Calculated properties

Task: estimate the r²SCAN result for Ti<sub>3</sub>Cr<sub>8</sub>Al intermetallic (No. 160).
Answer: net magnetic moment 0.00 μB per atom

Q: What does r2SCAN+U give for CeYCl<sub>5</sub> (cerium yttrium chloride) (No. 11)?
A: The net magnetic moment is 0.29 μB per atom.

Q: What does r²SCAN give for AmSiF<sub>7</sub> (No. 4)?
A: The net magnetic moment is 0.67 μB per atom.

Task: estimate the r²SCAN result for MnFePd<sub>4</sub>Ga<sub>2</sub> intermetallic (No. 123).
Answer: net magnetic moment 0.99 μB per atom

Task: estimate the r²SCAN result for La<sub>4</sub>NiGe<sub>3</sub> (lanthanum nickel germanide) (No. 25).
Answer: net magnetic moment 0.00 μB per atom

Q: What does r²SCAN give for YZrIn2 (Pmmm)?
A: The net magnetic moment is 0.00 μB per atom.

Q: What does r²SCAN give for Pu(HF<sub>2</sub>)F<sub>2</sub> (No. 63)?
A: The net magnetic moment is 0.00 μB per atom.

Q: What does r²SCAN give for Hf3TiZn2 (P4mm)?
A: The net magnetic moment is 0.00 μB per atom.

Task: estimate the r2SCAN+U+rVV10 result for Cs<sub>2</sub>VI<sub>2</sub>Br<sub>4</sub> (No. 139).
Answer: net magnetic moment 0.11 μB per atom

Q: What does r²SCAN give for Mn3CrTe4 (P-3m1)?
A: The net magnetic moment is 0.12 μB per atom.

Task: estimate the r²SCAN result for YMoFe<sub>11</sub> intermetallic (No. 44).
Answer: net magnetic moment 2.00 μB per atom
When YMoFe11 (alloy, I4/mmm) is measured, the saturation moment per atom is 1.508 μB (5 K, high-field magnetization extrapolated to zero field).

Task: estimate the r²SCAN result for Eu<sub>5</sub>(BO<sub>3</sub>)<sub>3</sub>F (No. 62).
Answer: net magnetic moment 1.94 μB per atom

Task: estimate the r²SCAN result for Cs<sub>3</sub>La<sub>3</sub>PuO<sub>8</sub> (cesium lanthanum plutonium oxide) (No. 166).
Answer: net magnetic moment 0.27 μB per atom

Q: What does r²SCAN give for VCrGa (P3m1)?
A: The net magnetic moment is 0.00 μB per atom.

Q: What does r2SCAN+U+rVV10 give for HgNiCl5 (C2/c)?
A: The net magnetic moment is 0.00 μB per atom.

Q: What does r2SCAN+U give for CaMn<sub>2</sub>O<sub>4</sub> (calcium manganese oxide) (No. 63)?
A: The net magnetic moment is 0.00 μB per atom.

Q: What does r2SCAN+U give for Tl<sub>2</sub>PbCu(NO<sub>2</sub>)<sub>6</sub> (No. 69)?
A: The net magnetic moment is 0.00 μB per atom.

Task: estimate the r²SCAN result for Zr2FeSi2 (C2/m).
Answer: net magnetic moment 0.00 μB per atom

Task: estimate the r²SCAN result for Ti<sub>3</sub>Mn<sub>5</sub>P<sub>4</sub> (titanium manganese phosphide) (No. 6).
Answer: net magnetic moment 0.27 μB per atom

Task: estimate the r²SCAN result for Gd<sub>3</sub>Ni<sub>2</sub>Rh<sub>2</sub>Si<sub>4</sub> (gadolinium nickel rhodium silicide) (No. 71).
Answer: net magnetic moment 0.00 μB per atom

Task: estimate the r2SCAN+rVV10 result for C<sub>12</sub>H<sub>20</sub>N<sub>14</sub>Ni (No. 2).
Answer: net magnetic moment 0.04 μB per atom

Task: estimate the r2SCAN+rVV10 result for Pa<sub>2</sub>I<sub>8</sub>Cl (No. 12).
Answer: net magnetic moment 0.09 μB per atom

Task: estimate the r2SCAN+rVV10 result for FrCuUSe3 (Cmcm).
Answer: net magnetic moment 0.33 μB per atom

Q: What does r²SCAN give for La2Ge (Pnma)?
A: The net magnetic moment is 0.21 μB per atom.